Calculated properties

| formula | space group | case | measured | theory | remark | result |
|---|---|---|---|---|---|---|
| monoclinic Li4MnCo3O8 (lithium manganese cobalt oxide) | C2/m | - | - | PBE | - | largest on-site spin moment 2.993 Bohr magnetons; total energy with respect to the P2/m structure -10.63 meV atom⁻¹ |
| orthorhombic Ti3GeO8 | Cmmm | +1.2% (010) biaxial strain | - | PBE | - | volume 11 Å³ per atom |
| monoclinic Sc5GaN6 (scandium gallium nitride) | C2/m | using the Sc5InN6 cell parameters | - | PBEsol | - | calculated smallest direct gap 0.747 eV |
| monoclinic PdCrO2 (palladium chromium oxide) | C2/m | - | PdCrO2 (delafossite, paramagnetic, R-3m): band gap = 0 eV (metallic, no gap) | LDA | - | calculated electronic band gap 0.0 eV |
| NiCr2S4 | Fd-3m | - | - | PBEsol | doubtful | magnetic moment per atom 0.6 μ_B/atom |
| CoPtCu6 | P-6m2 | -0.75% biaxial strain in the (0001) plane | - | PBE | - | magnetic moment per atom 0.2 μ_B/atom |
| MoS2 (molybdenum disulfide) | - | isolated sheet, biaxially strained in plane by +0.8% | - | HSE06 | - | calculated electronic band gap 2.2 eV |
| trigonal Al2CS | P3m1 | - | - | LDA | - | lowest Γ-point phonon frequency excluding acoustic modes (imaginary reported as negative) 145.8 cm⁻¹; average high-frequency dielectric constant 7.198; orientationally averaged refractive index in the long-wavelength limit 2.683; double refraction (ne − no) 0.203 |